Compound	Space group	Case	observed	Method	Calculated band gap [eV]
LiAgAl2Se4	I-42m	+1.8% shear strain between [110] and [001]	-	HSE06	2.57
trihafnium tetranitride	R-3m	-	Hf3N4 (I-43d): band gap 1.8 eV (at an unstated temperature, by x-ray absorption and emission)	HSEsol	1.90
Bi1 I6 Li2 Na1	R3	+1.5% biaxial strain in the (0001) plane	-	r²SCAN+D3(BJ)	3.01
As2 Ga1 In5 P4	P3m1	-	-	CAM-B3LYP	3.03
Rb2TaSBr5	I4mm	-	-	HSE06	2.86
Br2 Li1 Rb1	Immm	at 1.5 GPa	-	DD-RSH-CAM	7.39
Rb4 Se1 Te1	R-3m	-2.4% biaxial strain in the (11-20) plane	-	GW (G0W0 from r²SCAN)	3.39
N2 Zn1	C2/m	on the lattice of HgN2	-	HSE06	0.87